DFT results

formula & space group & system & observed & method & remark & result \\
\hline
NbTaO5 & Pm, No. 6 & +1.5% uniaxial strain parallel to [001] & - & GLLB-SC & - & calculated smallest direct gap 4.577 eV \\
HgAg2Sr & Cmcm, No. 63 & +2.4% uniaxial strain parallel to [001] & - & DFT-LDA & - & density of states within about 0.2 eV of the Fermi level 0.406 states/eV per atom \\
ordered Mg0.4Zn0.6O & I-4m2, No. 119 & - & - & vdW-DF-cx & - & volume 12.1 Å³/atom \\
Cu2CdWO4 & I4mm & at 8 GPa & - & GGA-PBEsol & - & density 8.384 g/cm³; mean distance to the nearest neighbour 1.986 Å; shortest distance from W to its first shell of neighbours 1.874 Å; longest distance from W to its first shell of neighbours 1.874 Å; change in volume -24.09 % \\
VW2CN2 & P3m1 & on the lattice of NbW2CN2 & - & GGA-PBEsol & - & density of states within about 0.2 eV of the Fermi level 0.382 states/eV per atom; Drude plasma energy (mean over directions) 4.095 eV; Drude plasma energy (in the basal plane) 4.205 eV; Drude plasma energy (along c) 3.866 eV; resistivity times mean free path, ρλ (mean over directions) 12.42 10⁻¹⁶ Ω m²; resistivity times mean free path, ρλ (in the basal plane) 12.02 10⁻¹⁶ Ω m² \\
2H-SnS2 & P-3m1, No. 164 & -2.4% uniaxial strain parallel to [1-100] & unstrained SnS2 (P-3m1): static permittivity 17.8 (in the basal plane) & PBE+D3(BJ) & - & static permittivity 15.0 \\
ordered Mg2Hf0.5Ti0.5O4 & P2221, No. 17 & - & - & r²SCAN & doubtful & mean electron mass 5.25 m_e \\
GdPr2NSe3 & Pnma, No. 62 & - & - & PBE+U & - & volume 25.7 Å³/atom \\
Be & P63/mmc, No. 194 & pressure: 12 GPa & Be (P63/mmc) at ambient pressure: band gap 0 eV (a metal, no gap) & r²SCAN+rVV10 & - & calculated band gap 0.00 eV \\
SnHf3O8 & I-42m, No. 121 & - & - & GGA-PBEsol & - & mean electron mass 0.67 m_e \\
ordered Ge0.25Si0.75O2 & C2, No. 5 & - & - & SevenNet-l3i5 (machine-learned potential) & - & volume 15.4 Å³/atom \\
rock-salt CaSe & - & applied [001]–[110] shear of +2.25% & unstrained CaSe (NaCl structure, Fm-3m): band gap 3.85 eV (2 K, indirect, X-Gamma) & GW (G0W0@PBE) & - & calculated band gap 3.53 eV \\